Simulation summary

Mo6Cr7 in No. 166 was studied in HSEsol, where its electronic DOS in a window of about ±0.4 eV centered on the Fermi energy equals 0.734 states/eV per atom.
Zr2PdGe2 in C2/m was studied in vdW-DF3-opt1, where its electronic DOS in a window of about ±0.4 eV centered on the Fermi energy equals 0.496 states/eV per atom.
Fe7InN2 in Fm-3m was studied in HSE, where its largest local spin magnetic moment μ_spin equals 3.176 μ_B.
Cd_Sn in Zr6AuSn in No. 200 (1 in 4) was studied in AM05 (remark: doubtful: it includes the strain energy of another functional's geometry), where its energy of substitution equals 1.21 eV.
Ca_Mg in Mg2C3 in No. 12 (1 in 24) was studied in r²SCAN, where its lattice parameter a equals 4.799 Å, its unit cell dimension b equals 4.703 Å, its c-axis length equals 5.039 Å, its average distance from the dopant site to its 6 nearest neighbors equals 2.485 Å and its lattice volume change on a per-atom basis equals 1.500 %.
A (101)-oriented film of Nb2Pt (about 12 Å thick) was studied in HSE, where its electronic DOS in a window of about ±0.2 eV centered on the Fermi energy equals 0.805 states/eV per atom.
A (11-20) film of Rb2K2BeAs2 (about 8 Å thick (on the ordered crystal's own axes)) was studied in HSE, where its valence band maximum below the vacuum level equals 2.97 eV.
Within GGA-PBEsol, a neutral Cu-on-As antisite (site 2 of 3) in Sr2Cu6As5 in I4/mmm (26-atom cell) is found to have an electronic DOS in a window of about ±0.4 eV centered on the Fermi energy of 0.290 states/eV per atom.
Within r2SCAN+rVV10, HfO in No. 189 is found to have an electronic DOS in a window of about ±0.4 eV centered on the Fermi energy of 0.039 states/eV per atom.
Within GGA-PBEsol, v_Cd× in cubic CsCdCl3 (40-atom cell) (remark: doubtful: the moment doesn't fit the electron count, so bands are partly filled on this k-mesh) is found to have a calculated largest energy gap near the Fermi level of 2.406 eV and a calculated gap between the highest occupied and lowest unoccupied levels of 0.000 eV. When undoped CsCdCl3 (P63/mmc) is measured, the optical gap is 4.75 eV (optical absorption).
Within r2SCAN+rVV10, the (110) surface of Sc2NO in C2/c (9.5 Å film) is found to have an electron work function of 3.42 eV.
Within r2SCAN-L, P_C (site 1 of 2) in Zr8Al2C3N3 in No. 164 (1 in 9) is found to have an electronic DOS in a window of about ±0.4 eV centered on the Fermi energy of 0.312 states/eV per atom.
Within HSE, the (100) surface of Fr4RbBr5 in Immm (10.2 Å film) is found to have a calculated minimum direct band gap of 4.573 eV.
The (001) face of SrCuO4 in No. 2 (18.4 Å film) was studied in r2SCAN+D3(BJ), where its electron work function equals 5.07 eV.
The (110) face of ordered RuGe0.5Si0.5 in No. 225 (4.2 Å film) was studied in r²SCAN, where its calculated band-gap energy equals 0.00 eV. When bulk RuGe0.5Si0.5 (alloy, P213) is measured, the band gap is 0.2 eV (electrical transport).
The (10-11) face of MgNi4P2 in No. 166 (9.7 Å film) was studied in r²SCAN, where its electron work function equals 4.52 eV.
The (010) face of TiMo in No. 59 (11.0 Å film) was studied in GGA-PBEsol, where its electronic DOS in a window of about ±0.2 eV centered on the Fermi energy equals 1.253 states/eV per atom.
Within HSE, a neutral Cu-on-Mg antisite in MgCu2GeSe4 in I-42m (32-atom cell, from the pure elements) (remark: doubtful: it includes the strain energy of another functional's geometry) is found to have a formation enthalpy of 2.58 eV.
Within rVV10, S_Se× (site 5 of 5) in Hf5S3Se5Te2 in No. 156 (45-atom cell) is found to have an electronic DOS in a window of about ±0.4 eV centered on the Fermi energy of 0.251 states/eV per atom.
The (100) face of K2SnBr4 in No. 12 (6.2 Å film) was studied in r2SCAN+SOC (remark: doubtful: it includes the strain energy of another functional's geometry), where its surface energy σ equals 0.17 J/m².
Within rev-vdW-DF2, a 2D slab of WMoS3Te in No. 6 (1 layer) (remark: doubtful) is found to have an orientationally averaged effective hole mass (harmonic average) of 0.637 m_0.
Within GGA-PBEsol, a (10-10) film of ScRuIn (about 11 Å thick (on the ordered crystal's own axes), with Ge for the outermost In) is found to have an electronic DOS in a window of about ±0.2 eV centered on the Fermi energy of 0.699 states/eV per atom.
Hf_Zr (8-fold site) in Co2Zr3Si4 in No. 12 (11.1% Hf) was studied in r2SCAN+rVV10, where its electronic DOS in a window of about ±0.4 eV centered on the Fermi energy equals 0.561 states/eV per atom.
Within r2SCAN+SOC, Ti_Zr (site 2 of 3) in Zr3W3Al2C4 in No. 156 (1 in 12) is found to have an electronic DOS in a window of about ±0.4 eV centered on the Fermi energy of 0.398 states/eV per atom.
GaAl5P3As3 in No. 25 was studied in DSH, where its calculated largest energy gap near the Fermi level equals 2.264 eV and its calculated gap between the highest occupied and lowest unoccupied levels equals 2.264 eV.
Within GGA-PBEsol, SrCaNF in No. 160 is found to have a volume of 16.7 Å^3/atom.
The (0001) surface of Fe2Ga3 in P-3m1 (14.6 Å film) was studied in MACE-MPA-0 (machine-learned potential), where its surface energy σ equals 1.30 J/m².
Mg4IrCu in P4/mmm was studied in PET-OMat-S (machine-learned potential), where its bulk modulus B equals 65 GPa.
The (110) face of Mg3RhCu2 in No. 123 (4.4 Å film) was studied in HSE, where its electron work function equals 3.41 eV.
Within HISS, Cu_Mo× (next to 12 Al) in WMo3Cu2Al10 in No. 65 (32-atom cell) is found to have an electronic DOS in a window of about ±0.4 eV centered on the Fermi energy of 0.146 states/eV per atom.
A neutral Cu-on-Ag antisite (12-fold site) in AgCu2 in C2/m (36-atom cell, Ag-rich) was studied in r²SCAN, where its formation enthalpy equals 0.31 eV.
V_Zn× in Y3PdZn2 in No. 123 (24-atom cell, from the pure elements) was studied in HSE (remark: doubtful: it includes the strain energy of another functional's geometry), where its formation enthalpy equals 1.54 eV.